{"compound": "GdLa2O3", "space_group": "P-3m1", "system": "(10-10) surface, 9.2 Å film", "method": "HSEsol", "remark": "doubtful: the result may have an error that comes from the set-up or the analysis", "maximum atom-resolved spin moment [μ_B]": 6.991}
{"compound": "orthorhombic tantalum pentoxide", "space_group": "Pmmn", "system": "Cr incorporated on the Ta sublattice, dopant: Cr, 12.5%", "method": "r2SCAN+rVV10", "remark": "doubtful: differences from other cells or methods may come from unequal k-meshes, smearings or other settings", "maximum atom-resolved spin moment [μ_B]": 0.943}
{"compound": "tetragonal Li6CoO4", "space_group": "P42/nmc", "method": "WC", "maximum atom-resolved spin moment [μ_B]": 2.405}
{"compound": "tetragonal FeGaAl", "space_group": "I4mm", "system": "(1 0 0) slab, 12.1 Å slab", "method": "LDA", "maximum atom-resolved spin moment [μ_B]": 2.313}
{"compound": "CuGaCr4S8", "space_group": "F-43m", "method": "Hartree-Fock", "remark": "not the ground state", "maximum atom-resolved spin moment [μ_B]": 3.168, "experimental value": "ordered moment = 2.47 μB (for Cr, 2 K, powder neutron diffraction)"}
{"compound": "trigonal TiCu2F8", "space_group": "P-3m1", "method": "mBEEF", "maximum atom-resolved spin moment [μ_B]": 0.825}
{"compound": "cubic WMo2Cr", "space_group": "F-43m", "method": "PBEsol+SOC", "remark": "doubtful", "maximum atom-resolved spin moment [μ_B]": 0.255}
{"compound": "trigonal Ba2NiF6", "space_group": "P-3m1", "system": "(10-10) slab, 9.9 Å slab", "method": "HSE12s", "maximum atom-resolved spin moment [μ_B]": 1.825}
{"compound": "picotpaulite (Fe2TlS3)", "system": "neutral missing S atom (4-fold site), 24-site supercell", "method": "HSE06", "maximum atom-resolved spin moment [μ_B]": 3.412}
{"compound": "tetragonal VMoTaO6", "space_group": "P-421m", "system": "(1 0 0) slab, 7.1 Å slab", "method": "PBEsol", "remark": "doubtful: differences from other cells or methods may come from unequal k-meshes, smearings or other settings", "maximum atom-resolved spin moment [μ_B]": 0.479}
{"compound": "Hg2NiTeO6", "space_group": "R-3", "method": "r2SCAN", "remark": "not the ground state", "maximum atom-resolved spin moment [μ_B]": 1.706}
{"compound": "CuBiO3", "system": "(100) film, about 10 Å thick (on the ordered crystal's own axes), with P for the outermost Bi", "method": "HSE06", "maximum atom-resolved spin moment [μ_B]": 0.705}